Computed values

r2SCAN+rVV10 predicts that a vacancy of O at the 180° domain wall on (100) in polar orthorhombic (Pca21) Hf0.5Zr0.5O2 (with the tetragonal pattern kept and the polar layers in register, cations ordered in planes that alternate along c, charge +2, defect at (0.25, 0.75, 0.25) of the non-polar parent's cell, 3-fold O site, one defect per 51 Å² of wall, wall moving with oxygen staying in its cation tetrahedron) (remark: not checked against measurements; depends on the cell's width) has a barrier for the same area of wall without the defect of 0.281 eV. LAK on r2SCAN geometries predicts that a Ga atom (bonded to 5 O; 3.55 Å from the defect) at an O vacancy holding one H (charge +1; as H on metal; the missing O was bonded to 1 In and 2 Ga; nearest metals Ga at 1.7 Å, In at 2.0 Å, Ga at 2.8 Å, Ga at 2.9 Å and Ga at 3.3 Å) in amorphous InGaZnO_x (In/Ga/Zn molar ratio 2/3/1) (remark: such values missed their lab check; a learned potential made the glass) has a quadrupole coupling C_Q of ⁷¹Ga of -11.9 MHz. ωB97M-V//ωB97X-D3(BJ) predicts that the gas-phase dissociation InH2(SiMe3)⁻ → InH(SiMe3)⁻ + H (remark: not checked against measurements) has a dissociation energy at 0 K of 2.28 eV. DFT (LDA) predicts that wurtzite Al0.83Sc0.17N with Ga on 33.3% of the cation sites (stress-free, one quasi-random Al24Ga16Sc8N48 cell) has a lattice constant a of 3.177 Å and a lattice constant c of 5.051 Å. transition-state theory on optB88-vdW//r2SCAN+rVV10 gives the reaction [C5H14NSi]* + Hf(NEtMe)4 → NEtMe* + [C5H14NSi]Hf(NEtMe)3* (Hf(NEtMe)4 = tetrakis(ethylmethylamido)hafnium) at a full inhibitor layer of (dimethylamino)trimethylsilane (bound by SiMe3(NMe2) → SiC5H14N* + ½ H2; 1.9 per nm²) on clean (0001) surface of ruthenium (in-plane cell area 1.57 nm², pressure of the gas 10 Pa) (remark: not checked against measurements; from a constrained structure, not a true saddle; with estimated vibrations) a log10 of the rate constant of the reaction from the adsorbed state in s⁻¹ (250 °C) of -15.2. PBEsol on rescaled r2SCAN cells predicts that amorphous Zr41Si11N48 (without spin) (remark: not checked against measurements; a learned potential made the glass) has a density of 5.54 g/cm³. transition-state theory on r2SCAN+rVV10 gives the reaction HfCp(NMe2)3 → C11H22HfN3* + H* (by C-H scission; HfCp(NMe2)3 = (cyclopentadienyl)tris(dimethylamido)hafnium) at a full inhibitor layer of N,N-dimethylaniline (bound by PhNMe2 → C8H10N* + ½ H2; 2.0 per nm²) on clean (110) surface of tungsten (in-plane cell area 1.48 nm², pressure of the gas 10 Pa) (remark: not checked against measurements; with estimated vibrations) a Arrhenius activation energy of the reaction from the adsorbed state (250 °C) of 1.53 eV, a log10 of the prefactor of the reaction from the adsorbed state in s⁻¹ (250 °C) of 8.2, a log10 of the rate constant of the reaction from the adsorbed state in s⁻¹ (250 °C) of -6.5 and a log10 of the reaction probability per collision (250 °C) of -17.7. DFT-PBEsol gives the band of the Si-H stretch of SiH bonded to four Si (one mode per cell) at the reacting site after the step Si2H6(g) → Si2H5* + H* (at an adatom and the nearest rest atom (bare Si and bare Si)) on clean Si(111)-2×2 with adatoms (1.5 nm² cell) (remark: not checked against measurements; the product may have lower forms; rough, from few k-points) an infrared intensity (per cell, summed over both in-plane directions) of 1.7 km/mol. HSE06-D3(BJ)//r2SCAN+rVV10 predicts that the reaction Al* + 3 F* + DME(g) → Al vacancy + AlF3(DME)(g) (DME = 1,2-dimethoxyethane) at a top Al atom (originally bonded to 3 O and 3 F) on fluorinated α-Al2O3(0001) with 15.3×10¹⁴ F/cm² (1.37 nm² surface cell) (remark: not checked against measurements) has an overall reaction energy per atom removed of 3.03 eV. r2SCAN+rVV10 gives a freestanding ZrO2 thin film with (111) surfaces and 5 cation layers derived from the cubic P-43m structure (HF adsorbed on both faces, 1 per 45 Å² on each) (remark: not checked against measurements; the film left that phase as it relaxed, and what it became depends on the search) a spacing between cation layers 1 and 2 (counted from the surface, mean of both faces) of 2.950 Å and a spacing between cation layers 2 and 3 (counted from the surface, mean of both faces) of 2.971 Å. optB88-vdW//rev-vdW-DF2 gives the reaction AlBr* → Al* + Br* on Mo(111) (remark: the same calculation in rev-vdW-DF2 missed its lab check) an activation barrier from the adsorbed reactant of 0.06 eV and an energy of the transition state relative to the gas-phase reactant of -3.46 eV. DD-RSH-CAM gives an interstitial Mg atom in ZnTe (F-43m) (remark: a lower state may be missing; the guest may have taken a host atom's site; spin-orbit coupling matters here, and is left out; this method missed its lab check) a transition level above valence band (+2/0) of 1.62 eV and a transition level below conduction band (+2/0) of 1.19 eV. one-shot HSE06 on r2SCAN+rVV10 orbitals and geometries gives a free-standing (010) film of 6 cation layers cut from monoclinic (P21/c) HfO2 (at -1.5% biaxial strain, bare) (remark: not checked against measurements) a surface energy (mean of both faces, relative to the equally strained crystal) of 1.39 J/m2, an energy relative to the bulk monoclinic (P21/c) phase without strain of 391.2 meV per cation and an energy of the equally strained crystal that it was cut from relative to the bulk monoclinic (P21/c) phase without strain of 21.4 meV per cation. ωB97M-V//ωB97X-D3(BJ) gives gaseous PtCl⁻ (anion of: platinum monochloride) a ground-state spin multiplicity of 1. ωB97M-V/SMD//B3LYP-D4 predicts that hydrolytic Si–Br bond cleavage by aqueous acid (H3O⁺) in the Si(SiH3)3–Br cluster model of halogen-etched Si (associative pathway, 3 additional explicit waters, etchant concentration 1 mol/L) (remark: this method missed its lab check; probably too high, as the hydronium must stay beside the bond) has a Gibbs energy of the intermediate relative to the separated reactants (adduct, 25 °C) of 57.0 kJ/mol and a Gibbs energy of the product complex relative to the separated reactants (25 °C) of 63.0 kJ/mol. rev-vdW-DF2 gives H2O* → OH* + H* on O-precovered, Al-terminated RuAl(100) (20.5 O/nm²) (surface cell area 1.07 nm²) (remark: this method missed its lab check on clean surfaces' barriers; the layer has a lower arrangement that the search missed; the barrier may be too high, as the path starts above the reactants' lowest state; the surface itself rearranges; the layer rearranges into a higher form than its reference, and a lower one may exist; may include a further rebuilding of the surface) an energy of the transition state relative to the gas-phase reactant of 0.91 eV and an energy of the transition state less that on the clean surface, both relative to the gas of 1.14 eV. DFT-r2SCAN gives P at the O position in periclase (MgO) (spin-polarized, total moment 1 μB at charge state +4 and 0 μB at charge state +3) (remark: it has rearranged away from the named sites; one charge is never the lowest (negative U); an unsure charge correction; such values missed their lab check) an emission width at 0 K (electron capture at charge +4) of 0.70 eV. HSE06 on r2SCAN geometries gives the (110) antiphase boundary in SiC (F-43m) (with a lateral rigid-body shift off the ideal structure, periodically repeated every 30 Å) (remark: not checked against measurements; a shift away from the gap comes only from the repetition; not converged with the faults' spacing) a calculated band gap narrowing of 0.840 eV, a valence band edge relative to the perfect crystal's of 0.866 eV and a conduction band edge relative to the perfect crystal's of 0.025 eV. r2SCAN-D4//ωB97X-D3(BJ) gives B–Br bond scission on electron attachment to gas-phase BBr giving B⁻ and neutral Br (remark: not checked against measurements) a thermochemical threshold energy at 0 K of 3.87 eV. LAK on r2SCAN geometries gives an O atom (bonded to 3 In and 1 Zn at 2.01 to 2.50 Å) in amorphous ternary oxide containing indium and zinc in a mole ratio of 2 to 1 (quenched structure 1, no defects) (remark: such values missed their lab check; a learned potential made the glass) a quadrupole coupling C_Q of ¹⁷O of 2.45 MHz. RPBE predicts that CrB-type AlZr (Cmcm) (cell edges ordered a < c < b) has a lattice constant a of 3.388 Å, a lattice constant b of 11.001 Å and a lattice constant c of 4.319 Å. In experiments on it, a = 3.353, b = 10.866, c = 4.266 Å (on the paper's own axes). HSE06 on r2SCAN geometries predicts that an In atom (bonded to 5 O; 3.38 Å from the defect) at interstitial H (charge +1; as a hydroxyl; nearest metals Zn at 2.5 Å, Zn at 2.5 Å, In at 2.8 Å, In at 2.8 Å and Ga at 2.9 Å) in low-density non-crystalline InGaZnO4 (mass density 5.24 g/cm³) (remark: such values missed their lab check, which had only other elements; a learned potential made the glass; includes a lasting rearrangement of the glass; the sign means little, as η is near 1) has a quadrupole coupling C_Q of ¹¹⁵In of -213 MHz. RPBE//rev-vdW-DF2 gives the decomposition step of surface-bound cyclic CH2CH2CH2CH2CH2 to cyclic CH2CH2CH2CH2CH plus adsorbed H on Rh(111) an energy of the transition state relative to the gas-phase reactant of 1.11 eV. DFT-HSE06 gives Cl on Se's site in free-standing monolayer WSe2 (2H) under 4% biaxial tension a most stable charge with Fermi level in mid gap of 1 e, a highest stable charge of 1 e and a lowest stable charge of 0.00 e. DFT-r2SCAN predicts that an Cu atom inserted into amorphous Hf2Si2O5N2 (net charge -1, mean of per-cell minimum-energy sites) (remark: this method missed its lab check; a learned potential made the glass) has a distance from Cu to its nearest atom of 1.98 Å. DD-PBE0 on HSE06 geometries gives the O vacancy in sinoite (Si2N2O) (charge -1, spin 1/2, about C1 symmetry, nucleus: Si with 1 O at 1.63 Å and 3 N at 1.72 to 1.74 Å, 4.85 Å from the atom with the most spin) (remark: the isotropic part lacks core polarization) an isotropic ²⁹Si hyperfine coupling a of -47.5 MHz and an axial ²⁹Si hyperfine coupling b (A∥ = a + 2b) of -1.90 MHz. ωB97X-D3(BJ) gives gaseous NFCl⁻ (triplet, in loosely held pieces, anion of: chlorofluoronitrogen) (remark: a ground state's spin is unsure) a harmonic wavenumber (mode 1 of 3 in ascending order) of 75 cm-1, a harmonic wavenumber (mode 2 of 3 in ascending order) of 95 cm-1 and a harmonic wavenumber (mode 3 of 3 in ascending order) of 1144 cm-1. transition-state theory on optB88-vdW//r2SCAN+rVV10 (no better than guessing on published processes) gives the initial uptake of HfI4 after the inhibitor acetylacetone (enol) (100 Pa; a layer with a one-molecule gap in each cell wherever it stays) on bare W(110) vs. amorphous Si3N4 (4.3 nm⁻² NH2, 4.3 nm⁻² NH) (partial pressure of the precursor: 10 Pa) (remark: r2SCAN+rVV10 missed its lab check on sticking probabilities; first steps on ideal surfaces, not a film's selectivity; one patch of a glass that a learned potential made; the slab has a lower form; this approach missed its lab check on selectivity; uptake on Si3N4 may be too high; uptake on W(110) may be too high) a log10 of the uptake rate on W(110) over that on Si3N4 (150 °C) of 0.0. scalar-relativistic ωB97M-V predicts that the Ir–Pb pair (neutral atoms, isolated) (head-on impact, CM-frame energies, lowest electronic state obtained) (remark: not checked against measurements) has a distance of closest approach (at 300 eV) of 1.049 Å, a distance of closest approach (at 1000 eV) of 0.797 Å and a distance of closest approach (at 3000 eV) of 0.599 Å. HSE06 on r2SCAN+rVV10 geometries predicts that Hf0.5Zr0.5O2:Mg (3.12 cat%) in the monoclinic P21/c phase with compensating V_O on 1.56% of sites (in-plane lattice fixed to the polar phase's (001) plane at -2% biaxial strain, most stable orientation of this phase, one Zr16Hf15MgO63 special quasirandom structure) (remark: not checked against measurements) has a calculated band gap (counting any defect levels) of 5.44 eV. r2SCAN on HSE06 geometries gives an interstitial C atom in zinc-blende SiGe (an ordered alloy, charge +1, spin 1/2, about C2v symmetry, nucleus: Si with 4 Ge at 2.39 to 2.40 Å, 9.17 Å from the atom with the most spin, mean of 4 alike) (remark: sensitive to the k-mesh; the isotropic part lacks core polarization) an isotropic ²⁹Si hyperfine coupling a of -4.81 MHz and an axial ²⁹Si hyperfine coupling b (A∥ = a + 2b) of -0.39 MHz. B2GP-PLYP-D3(BJ)//ωB97X-D3(BJ) gives the gas-phase dissociative ionization e⁻ + RuCpEt(CO)2 → RuCp(CO)2 + C2H5⁺ + 2 e⁻ (remark: not checked against measurements) a thermochemical threshold energy at 0 K of 10.44 eV.